First-principles data

Crystal, Space group, Case, Functional, Result, experimental value
rhombohedral ordered Ge0.5Si2.5C, "R3m, rhombohedral", +1% biaxial strain in the (0001) plane, PET-OMat-S (machine-learned potential), volume 15.3 A^3/atom, -
cubic BN, -, -1.5% biaxial strain in the (111) plane, B3LYP, calculated direct band gap 10.71 eV, "BN (hexagonal (layered), P63/mmc): smallest direct gap 6.42 eV (film, 300 K, photocurrent excitation spectroscopy)"
MgBNi3, Pm-3m, on the lattice of MgCNi3, revPBE, magnetic moment 0.00 Bohr magnetons per atom, -
orthorhombic Pt2NiCuAl4, "Amm2, orthorhombic", +1.5% shear strain between [001] and [010], PBE, density of states within about 0.2 eV of the Fermi energy 0.290 states/eV per atom; strain energy 0.876 meV per atom; τ 1.336 GPa, -